Simulation summary

ordered Mg0.4Hg0.6Se0.2S0.2Te0.6 (space group C2221) was studied in DFT-PBEsol, where its volume equals 31 A^3/atom. Within DFT-PBEsol, Cr4Co8Sn3Si (space group R-3m) is found to have a density of states within about 0.4 eV of the Fermi energy of 0.763 states/eV per atom and a largest local magnetic moment (spin contribution) of 2.264 μB. TiMoAs<sub>2</sub> (space group Pmc2<sub>1</sub>) (+2% [001] uniaxial strain, lateral dimensions fixed) was studied in DFT-r2SCAN, where its computed VBM–CBM gap equals 0.0 eV. gadolinium orthogallate (space group Pm-3m) was studied in MACE-MPA-0 (machine-learned potential), where its Hill-averaged shear modulus G<sub>H</sub> equals 87.14 GPa, its Hill-averaged Young's modulus equals 226.0 GPa, its elastic modulus C<sub>11</sub> equals 309.7 GPa, its elastic modulus C<sub>12</sub> equals 123.3 GPa, its elastic modulus C<sub>44</sub> equals 83.34 GPa and its Poisson's ratio (Voigt–Reuss–Hill average) equals 0.297. strontium hafnate (space group P4mm) was studied in DFT-PBEsol (remark: doubtful), where its mean nearest-neighbor separation equals 2.185 angstrom. Within DFT-r2SCAN, Ti<sub>3</sub>VMo<sub>4</sub>Pd<sub>4</sub> (space group P-1) is found to have a density of states within about 0.4 eV of the Fermi energy of 0.627 states/eV per atom and an energy relative to the ordered I4mm structure of -2.223 meV per atom. Hg<sub>2</sub>MgSeTe<sub>2</sub> (space group P3m1) was studied in vdW-DF3-opt2, where its volume equals 33 A^3/atom. Fe<sub>2</sub>MnPdNi<sub>4</sub> (space group P4/mmm) was studied in DFT-PBEsol, where its bulk elastic modulus equals 190 GPa. Within PET-OMAD-S (machine-learned potential), YRh<sub>2</sub>Zn<sub>3</sub> (space group P6/mmm) is found to have a volume of 16 A^3/atom. WPt<sub>5</sub> (space group Amm2) was studied in PET-OMat-S (machine-learned potential), where its volume equals 16 A^3/atom. Re2IrNi3Ga2 (space group P-4m2) was studied in DFT-PBEsol, where its elastic modulus C<sub>33</sub> equals 333.2 GPa, its elastic modulus C<sub>44</sub> equals 100.1 GPa and its Poisson's ratio (Voigt–Reuss–Hill average) equals 0.379. W8Re (space group I4/mmm) was studied in SCAN+rVV10, where its density of states within about 0.2 eV of the Fermi energy equals 0.556 states/eV per atom. HfZrTi2Mn2Ru2 (space group P-4m2) was studied in DFT-r2SCAN (remark: doubtful), where its volume equals 15 A^3/atom. InCuO (space group Cmme) (at p = 7.5 GPa) was studied in DFT-r2SCAN, where its density of states within about 0.2 eV of the Fermi energy equals 0.148 states/eV per atom. Within MACE-MPA-0 (machine-learned potential), Co<sub>12</sub>Ag<sub>3</sub>Pd (space group P-6m2) is found to have an elastic modulus C<sub>44</sub> of 49.27 GPa, a Poisson's ratio (Voigt–Reuss–Hill average) of 0.315, a polycrystalline longitudinal sound velocity of 5.190 km s⁻¹, a speed of sound (shear waves, polycrystal) of 2.695 km s⁻¹ and an elastic-constant Debye temperature T<sub>D</sub> of 385.1 K. CH<sub>3</sub>GeNO (space group Pnma) (at p = 4 GPa) was studied in rVV10 (remark: doubtful), where its hole effective mass m<sub>h</sub>* harmonically averaged over directions equals 2.307 m₀. Al7P4Sb3 (space group R3) (-2% biaxial strain in the (11-20) plane) was studied in DFT-HSE06, where its CBM effective mass equals 0.31 m₀. TaWCo<sub>4</sub>Al<sub>2</sub> (space group P4/mmm) was studied in OFR2 (remark: doubtful), where its enthalpy of formation equals -0.4 eV/atom. TiSHCl (space group R3m) (-0.8% equibiaxial strain in (0001)) was studied in rVV10, where its CBM effective mass equals 1.57 m₀. CrPt<sub>7</sub> (space group I4/mmm) (ε_[001] = +3%, uniaxial) was studied in DFT-r2SCAN, where its density of states within about 0.2 eV of the Fermi energy equals 1.342 states/eV per atom, its spin polarisation of the electronic states near the Fermi level equals 33.96 %, its largest local magnetic moment (spin contribution) equals 3.163 μB and its applied uniaxial stress (σ > 0 for tension) equals 5.389 GPa. Within DFT-PBEsol, TaIr<sub>2</sub> (space group Fd-3m) is found to have an enthalpy of formation of -0.2 eV/atom. Pt3AgAu (space group P1) was studied in PET-MAD-S 1.6 (machine-learned potential), where its bulk elastic modulus equals 181 GPa. BaGaBO<sub>4</sub> (space group Pnma) (cell parameters taken from PbGaBO<sub>4</sub>) was studied in B3LYP, where its computed direct gap E<sub>g</sub>,dir equals 5.608 eV. K<sub>2</sub>LiAs (space group Cmcm) was studied in DFT-HSE06, where its enthalpy of formation equals -0.5 eV/atom. zinc tin antimonide (space group I-42d) (ε_[100] = -1.5%, uniaxial) was studied in DFT-PBEsol, where its computed VBM–CBM gap equals 0.0 eV. Experiment gives unstrained ZnSnSb2 (chalcopyrite, I-42d) a band gap of 0.4 eV. Within DFT-r2SCAN, WP (space group I41/amd) is found to have a computed VBM–CBM gap of 0.0 eV. In the lab, WP (Pnma) shows a band gap of 0 eV (a metal, no gap). Within DFT-PBEsol, β-cristobalite SiO2 (space group I-42d) (+2.4% biaxial strain in the (100) plane) (remark: doubtful: two programs disagree under PBEsol) is found to have a hole effective mass m<sub>h</sub>* harmonically averaged over directions of 3.042 m₀. Within DFT-r2SCAN, lithium barium orthosilicate (space group I-42m) (-2% equibiaxial strain in (100)) is found to have a computed direct gap E<sub>g</sub>,dir of 5.564 eV. Co<sub>3</sub>Cu<sub>3</sub>Al<sub>2</sub> (space group Amm2) (-0.75% equibiaxial strain in (001)) was studied in EAM (force field), where its volume equals 13 A^3/atom. Within r2SCAN-L, germanium disulfide (space group Pa-3) (remark: doubtful: it includes the strain energy of another functional's geometry) is found to have an enthalpy of formation of 0.0 eV/atom. Measurements on GeS2 (phase not stated) find a formation enthalpy of -125.4 kJ/mol (298 K). Within HSE12, U2PN2 (space group P-3m1) is found to have a computed VBM–CBM gap of 0.0 eV. CrNi<sub>2</sub>Al<sub>3</sub> (space group P4/mmm) (+2% equibiaxial strain in (001)) was studied in PBEsol+DMFT (remark: not the ground state), where its computed VBM–CBM gap equals 0.0 eV.